- cubic BiAuCa, compare: mixture: PBEsol PBEsol equilibrium volume 26.73 Å^3/atom, E$_{form}$ at the PBEsol level -0.744 eV/atom; vs lab value: volume 26.80 Å³/atom (diffraction)
- TaFeSi in Pnma, compare: elements: PBEsol PBEsol equilibrium volume 13.04 Å^3/atom, E$_{form}$ at the PBEsol level -0.688 eV/atom, maximum local magnetic moment (PBEsol) 0.00 μB